First-principles data

crystal	symmetry	system	expt.	method	remark	result
orthorhombic Cd$_3$Be$_2$Te$_5$	Imm2, no. 44	-	-	PBEsol+D3(BJ)	doubtful: it includes the strain energy of another functional's geometry	heat of formation -0.24 eV atom⁻¹
Pt3Cu5	Cmmm	-	-	OFR2	doubtful: it includes the strain energy of another functional's geometry	heat of formation -0.13 eV atom⁻¹
VOF2	Imm2	spins up-down-up-down	-	LDA+U	-	largest local magnetic moment (spin contribution) 0.764 Bohr magnetons; total energy difference ΔE relative to the FM-initialised state -0.259 meV per V atom
Ta7Co6	R-3m	+3% uniaxial strain along [0001]	-	TASK	-	density of electronic states g(E) within roughly 0.4 eV on either side of the Fermi level 1.032 states/eV per atom
In2Sc3Ga2P7	I4mm	-	-	HSE06	-	calculated energy band gap 0.00 eV
monoclinic Cd$_6$S$_2$SeTe$_3$	Cm, no. 8	+2% biaxial (001) strain at constant perpendicular cell length	-	mTASK	-	CBM effective mass 0.16 m0
orthorhombic K$_2$BaIrO$_5$	Immm, no. 71	external pressure of 8 GPa	-	r2SCAN-L	-	mean atomic volume 14.6 Å³/atom
monoclinic Ag$_5$Se$_2$Cl	C2/m, no. 12	(001) biaxial strain, ε = +2.4%	-	PET-OMat-S (machine-learned potential)	-	E$_{strain}$ 5.150 meV per atom; mean in-plane stress (negative in compression) 1.593 GPa
triclinic C$_{32}$H$_{26}$P$_2$O$_4$	P-1, no. 2	-	-	PBEsol+D3(BJ)	-	CBM effective mass 1.57 m0
Hf4ZrS6Se4	P3m1	-	-	PET-OMat-S+D3(BJ) (machine-learned potential)	-	mean atomic volume 22.7 Å³/atom
orthorhombic Zn$_2$CdSe$_3$	Cmc2$_1$, no. 36	-	-	SevenNet-0+D3(BJ) (machine-learned potential)	-	mean atomic volume 24.6 Å³/atom
trigonal Sc$_2$CuInO$_5$	P3m1, no. 156	-	-	r2SCAN+rVV10	-	heat of formation -2.52 eV atom⁻¹
rhombohedral Ge$_7$S$_2$SeTe$_4$	R3m, no. 160	-	-	SevenNet-l3i5 (machine-learned potential)	-	mean atomic volume 25.6 Å³/atom
tetragonal CO$_2$	P4$_2$/mnm, no. 136	external pressure of 1.5 GPa	-	r2SCAN+D3(BJ)	-	CBM effective mass 0.74 m0
TaZrCN	R-3m	on the lattice of TaNbCN	-	r2SCAN	-	density of electronic states g(E) within roughly 0.2 eV on either side of the Fermi level 0.257 states/eV per atom
trigonal NbTi$_2$Si$_3$C$_6$	P3m1, no. 156	-	-	PBEsol	-	reflectance (589 nm) 40.13 %; refractive index at 589 nm 3.987; extinction coefficient κ (λ = 589 nm) 1.330; refractive index at 193 nm 2.058; extinction coefficient κ (λ = 193 nm) 1.736
hexagonal Ba$_2$SrBr$_6$	P-62m, no. 189	-	-	HSE06	-	calculated direct band gap 4.839 eV; Voigt–Reuss–Hill shear modulus 12.75 GPa; polycrystalline Young's modulus (Hill) 33.55 GPa; elastic stiffness constant C$_{11}$ 47.86 GPa; elastic stiffness constant C$_{12}$ 27.02 GPa; elastic stiffness constant C$_{13}$ 20.80 GPa
Ta3MoC4	I4/mmm	-	-	PET-OMAD-S (machine-learned potential)	-	mean atomic volume 10.8 Å³/atom
trigonal VPt$_2$S$_2$Se$_4$	P3m1, no. 156	non-spin-polarized	-	r2SCAN-L	-	density of electronic states g(E) within roughly 0.4 eV on either side of the Fermi level 0.421 states/eV per atom
tetragonal Fe$_2$NiAlC	P4/mmm, no. 123	-	-	PET-OMat-S (machine-learned potential)	-	heat of formation -0.20 eV atom⁻¹
monoclinic BeAs$_2$	C2/c, no. 15	external pressure of 4 GPa	-	r2SCAN	-	mean atomic volume 18.1 Å³/atom
tetragonal Ca$_3$In$_2$O$_6$	I4/mmm, no. 139	external pressure of 6 GPa	-	r2SCAN-L	-	strong-absorption edge at α = 10 × 10⁴ cm⁻¹ 4.245 eV; reflectance (589 nm) 13.26 %; refractive index at 589 nm 2.145; extinction coefficient κ (λ = 589 nm) 0.001; refractive index at 193 nm 2.405; extinction coefficient κ (λ = 193 nm) 1.126
hexagonal Hf$_6$PtAl$_2$	P-62m, no. 189	-0.8% uniaxial strain parallel to [1-100]	-	MVS	-	reflectance (589 nm) 47.81 %; refractive index at 589 nm 3.575; extinction coefficient κ (λ = 589 nm) 2.544; refractive index at 193 nm 1.658; extinction coefficient κ (λ = 193 nm) 1.956
cubic FeCo$_2$Zn	Fm-3m, no. 225	-	-	PBEsol	-	incompressibility 206 GPa
orthorhombic SnSe$_2$	Pbca, no. 61	-	SnSe2 (P-3m1): volume = 25.73 Å³/atom (diffraction)	BEEF-vdW	doubtful	mean atomic volume 31.3 Å³/atom
tetragonal CaCu$_2$GeSe$_4$	I-4, no. 82	-	-	PBEsol	doubtful: the gap is so narrow that the bands may be inverted	harmonic average of the effective mass of holes over crystal directions 0.222 m0
monoclinic TiPd$_2$Au$_4$	C2/m, no. 12	-	-	r2SCAN	-	heat of formation -0.35 eV atom⁻¹
rhombohedral In$_2$Ga$_3$Al$_2$P$_7$	R3m, no. 160	-1.5% uniaxial strain parallel to [1-100]	-	MACE-MPA-0 (machine-learned potential)	-	mean atomic volume 22.3 Å³/atom
orthorhombic Fe$_5$Pt$_4$Ni	Pmmm, no. 47	-	-	MACE-MPA-0 (machine-learned potential)	-	mean atomic volume 13.6 Å³/atom
rhombohedral GaCoF$_6$	R-3, no. 148	external pressure of 10 GPa	-	PBEsol+DMFT	-	maximum long-time d-shell magnetic moment in the paramagnetic phase 3.807 Bohr magnetons; maximum equal-time d-shell moment 3.829 Bohr magnetons
monoclinic HfZrSi$_4$C$_6$	Cm, no. 8	+2% biaxial (001) strain at constant perpendicular cell length	-	r2SCAN	doubtful: two programs disagree under PBEsol	E$_{strain}$ 13.20 meV per atom
tetragonal NiPtCuAl$_5$	P4mm, no. 99	-	-	PBEsol	-	density of electronic states g(E) within roughly 0.2 eV on either side of the Fermi level 0.349 states/eV per atom